Simulation summary

ordered HfGe0.5Si0.5O4 [Imm2] by DFT (r2SCAN) → hole mass (harmonic mean over directions) 1.702 m_e
Mo4S5Se3 [P3m1], +1.2% biaxial strain in the (0001) plane by optB88-vdW (remark: doubtful: the gap is so narrow that the bands may be inverted) → hole mass (harmonic mean over directions) 0.836 m_e
BaPbZr2O6 [Amm2], +4.5% biaxial strain in the (001) plane, other dimensions held by AM05 (remark: doubtful) → hole mass (harmonic mean over directions) 1.465 m_e
Ag3AsSe3 [R3c], biaxial ε_∥ = -2%, (0001) plane by DFT-PBE → hole mass (harmonic mean over directions) 0.548 m_e, energy relative to the unstrained cell 1.188 meV/atom, mean in-plane stress, positive in tension -0.376 GPa
ordered Mg0.5Zn0.5SnO2 [P4mm] by AM05 → hole mass (harmonic mean over directions) 0.692 m_e
CaPbZr2O6 [P4mm] by DFT-PBE (remark: doubtful) → hole mass (harmonic mean over directions) 1.032 m_e
YCoO3 [R3c] by revPBE (remark: doubtful: the gap is so narrow that the bands may be inverted) → hole mass (harmonic mean over directions) 2.888 m_e
Ba2ZrSnO6 [P4/mmm], biaxial ε_∥ = +2.4%, (001) plane by DFT (r2SCAN) (remark: doubtful) → hole mass (harmonic mean over directions) 1.290 m_e
Zn3S2Se [P3m1], 3 GPa by rSCAN → hole mass (harmonic mean over directions) 0.369 m_e
orthorhombic Ca2Si, uniaxial strain ε = -2% along [010] by DFT-PBEsol (remark: doubtful: the gap is so narrow that the bands may be inverted) → hole mass (harmonic mean over directions) 0.435 m_e
SnS2, two-dimensional (2D) nanosheet by DFT-PBEsol → hole mass (harmonic mean over directions) 0.833 m_e
K5SCl3 [P-62m] by DFT (LDA) (remark: doubtful) → hole mass (harmonic mean over directions) 1.751 m_e
ScPb2TaO6 [Amm2] by TPSS → hole mass (harmonic mean over directions) 0.582 m_e
La2YLuO6 [P3m1], uniaxial strain ε = +0.5% along [11-20] by DFT-PBE (remark: doubtful) → hole mass (harmonic mean over directions) 3.711 m_e
GaSbSe3, two-dimensional (2D) nanosheet by optB86b-vdW → hole mass (harmonic mean over directions) 0.418 m_e
Mg2ZnO3 [I4/mmm], biaxially strained by +1.6% in the (001) plane, cell otherwise fixed by GLLB-SC → hole mass (harmonic mean over directions) 1.033 m_e
ordered Ge0.5Si0.5O2 [P6_3], 3 GPa by DFT-PBE → hole mass (harmonic mean over directions) 2.115 m_e
LaLuSe3 [C2/m] by DFT-PBEsol → hole mass (harmonic mean over directions) 0.324 m_e
bridgmanite (MgSiO3) [Pnma], +1.5% uniaxial strain along [100], other dimensions held by mBJ → hole mass (harmonic mean over directions) 1.711 m_e
FePb2TaO6 [C2/m] by mBJ → hole mass (harmonic mean over directions) 0.584 m_e, largest spin moment on one atom 4.165 μB [experiment: FePb2TaO6 (alloy, R3m): ordered moment = 3.08 μB (for Fe, 10 K, neutron powder diffraction)]
MgPbSSe [R3m], -1.6% biaxial strain in the (11-20) plane by DFT (LDA) → hole mass (harmonic mean over directions) 0.254 m_e, energy relative to the unstrained cell 4.397 meV/atom, mean in-plane stress, positive in tension -1.997 GPa
KLaTi2O6 [Amm2], uniaxial strain ε = +1% along [100] by DFT-PBEsol (remark: doubtful) → hole mass (harmonic mean over directions) 1.164 m_e
Cu2FeSiTe4 [Fmm2] by PBE+U → hole mass (harmonic mean over directions) 0.257 m_e, largest spin moment on one atom 3.532 μB
tetragonal CaCl2 by WC → hole mass (harmonic mean over directions) 2.079 m_e
Ba2SrHfTi2O9 [Cmmm] by PBE+rVV10L (remark: doubtful) → hole mass (harmonic mean over directions) 1.262 m_e
MgZnTe2 [P-4m2] by PBE+D3(BJ) → hole mass (harmonic mean over directions) 0.285 m_e
ordered Sn0.5Si0.5O2 [P2_1], uniaxial strain ∥ [001]: +1.5%, transverse dimensions constant by DFT-PBEsol (remark: doubtful) → hole mass (harmonic mean over directions) 5.138 m_e
AsCl3, two-dimensional (2D) nanosheet by DFT-PBEsol → hole mass (harmonic mean over directions) 2.722 m_e
Mg2Al2O5 [P-1] by DFT (r2SCAN) (remark: doubtful) → hole mass (harmonic mean over directions) 2.304 m_e
SrAl2HfO6 [I-42m] by DFT-PBEsol → hole mass (harmonic mean over directions) 0.969 m_e
InGaZnO4 [R3m], biaxial ε_∥ = +1%, (0001) plane by DFT-PBEsol (remark: doubtful) → hole mass (harmonic mean over directions) 1.003 m_e
ordered ZnTe0.75S0.25 [P-43m] by DFT-PBEsol → hole mass (harmonic mean over directions) 0.201 m_e